Simulation summary

Q: What does rev-vdW-DF2 give for W3VS8 (P-6m2) (remark: doubtful: it includes the strain energy of another functional's geometry)?
A: The energy of formation is -0.98 eV/atom.

Task: estimate the PBEsol result for a sheet of WSe2.
Answer: mean in-plane Young's modulus of the sheet 121.1 N/m

Q: What does r2SCAN give for zinc-blende GaP (F-43m)?
A: The volume is 20.2 Å³/atom.
Experiment gives GaP (F-43m) a volume of 20.24 Å³/atom (diffraction).

Q: What does MACE-MPA-0 (machine-learned potential) give for Cr2Ni3Zn (P4/mmm)?
A: The bulk modulus is 166 GPa.

Q: What does PET-OMat-S (machine-learned potential) give for a sheet of WSSe (-1% biaxial strain in its plane)?
A: The energy relative to the unstrained cell is 2.993 meV/atom and the mean in-plane stress, positive in tension is -1.608 N/m.

Task: estimate the HSEsol result for Pb3HfTi2O9 (Cmmm).
Answer: calculated smallest direct gap 3.274 eV

Task: estimate the SevenNet-0 (machine-learned potential) result for disilicon dinitride oxide (Cmc2_1) (under uniaxial strain of +2% in the [010] direction).
Answer: energy relative to the unstrained cell 3.298 meV/atom and uniaxial stress, positive in tension 4.348 GPa

Task: estimate the r2SCAN result for diamond (carbon).
Answer: calculated band gap 4.35 eV
In the lab, C (Fd-3m) shows a band gap of 5.45 eV (diamond).

Q: What does r2SCAN give for RhCo (R-3m)?
A: The density of states within about 0.2 eV of the Fermi level is 1.025 states/eV per atom, the mean Fermi velocity is 4.203 10⁵ m/s, the spin polarisation near the Fermi level is -62.92 % and the largest spin moment on one atom is 2.112 μB.

Q: What does HSE06 give for PbHgSe2 (P-6m2)?
A: The calculated band gap is 0.00 eV.

Task: estimate the HSE06 result for cubic strontium titanium oxide (Pm-3m).
Answer: calculated smallest direct gap 3.627 eV
When it is measured, the smallest direct gap is 3.75 eV (cubic perovskite, Γ-Γ).

Task: estimate the PW91 result for SnSiO4 (I41/a).
Answer: volume 10.2 Å³/atom

Q: What does LDA give for antimony(III) selenide (Pnma) (under uniaxial strain of +1% in the [010] direction) (remark: doubtful)?
A: The mean electron mass is 0.15 m_e.
Experiment gives unstrained Sb2Se3 (Pnma) an electron mass of 2.2 m_e.

Task: estimate the PBE result for lithium monosilicide (Immm).
Answer: volume 19.7 Å³/atom
Experimentally, LiSi (I41/a) has a volume of 15.70 Å³/atom (293 K, diffraction).

Q: What does rev-vdW-DF2 give for PbZnS2 (P-6m2) (pressure: 0.5 GPa)?
A: The volume is 27.5 Å³/atom.

Task: estimate the PET-MAD-S 1.6 (machine-learned potential) result for AuAg2Sn (Fm-3m) (on the lattice of LiAg2Sn) (remark: without LO-TO splitting).
Answer: top optical phonon 143 cm-1

Task: estimate the r2SCAN result for Pd3IrPt2Ge3 (Pm) ((010)-plane biaxial strain: -1.5%) (remark: doubtful).
Answer: energy relative to the unstrained cell 4.524 meV/atom

Q: What does PBE+D3(BJ) give for W2SSe3 (P-3m1)?
A: The energy of formation is -0.65 eV/atom.

Task: estimate the PBE result for ZnCdV2O7 (C2/m) (C2 order with 67% unlike pairs).
Answer: hole mass (harmonic mean over directions) 2.621 m_e and energy relative to the C2 order with 100% unlike pairs -1.230 meV/atom

Task: estimate the PBEsol result for NaMoSO (R3m).
Answer: elastic constant C13 55.56 GPa, elastic constant C33 164.9 GPa, elastic constant C44 39.18 GPa, Poisson's ratio (Hill average) 0.267, longitudinal speed of sound in a polycrystal 5.830 km/s and transverse speed of sound in a polycrystal 3.286 km/s

Task: estimate the optB88-vdW result for Mn2RuCoGe2 (P-6m2) (remark: doubtful: it includes the strain energy of another functional's geometry).
Answer: energy of formation -0.02 eV/atom

Task: estimate the r2SCAN result for NaLiTa2Se6 (R3) (remark: doubtful: it includes the strain energy of another functional's geometry).
Answer: energy of formation -0.89 eV/atom

Q: What does PBE+D3(BJ) give for VW2NbS8 (Pmm2)?
A: The net moment is 0.11 μB/atom.

Task: estimate the r2SCAN result for K2NiF4-type distrontium titanate ((100)-plane biaxial strain: +0.75%).
Answer: volume 13.7 Å³/atom
Measurements on unstrained Sr2TiO4 (I4/mmm) find a volume of 13.58 Å³/atom (diffraction).

Q: What does PBEsol give for Y3Sc4GaN8 (Pmmm) (under uniaxial strain of +1% in the [100] direction)?
A: The energy relative to the unstrained cell is 1.235 meV/atom and the uniaxial stress, positive in tension is 3.172 GPa.

Q: What does LDA give for NbRuCuAl (Pmmm) (+2.4% biaxial strain in the (001) plane)?
A: The calculated band gap is 0.00 eV.

Task: estimate the LDA result for CoNi2Cu3Sn2 (Pm).
Answer: energy of formation 0.00 eV/atom

Q: What does r2SCAN give for TiTaN2 (P-6m2) (pressure: 4 GPa)?
A: The calculated band gap is 0.00 eV.

Q: What does PET-OMat-S (machine-learned potential) give for AgFeC2O6 (R-3) (-2% uniaxial strain along [0001]) (remark: not the ground state)?
A: The lowest optical phonon at the zone centre (negative if imaginary) is 99.07 cm⁻¹.

Task: estimate the PET-OMAD-S (machine-learned potential) result for Ti4InAlN2 (P-6m2).
Answer: energy of formation -1.27 eV/atom

Q: What does LDA give for HgZn5S6 (Pm)?
A: The mean electron mass is 0.14 m_e.

Q: What does WC give for colquiriite lithium calcium hexafluoroaluminate (remark: doubtful: it includes the strain energy of another functional's geometry)?
A: The energy of formation is -3.57 eV/atom.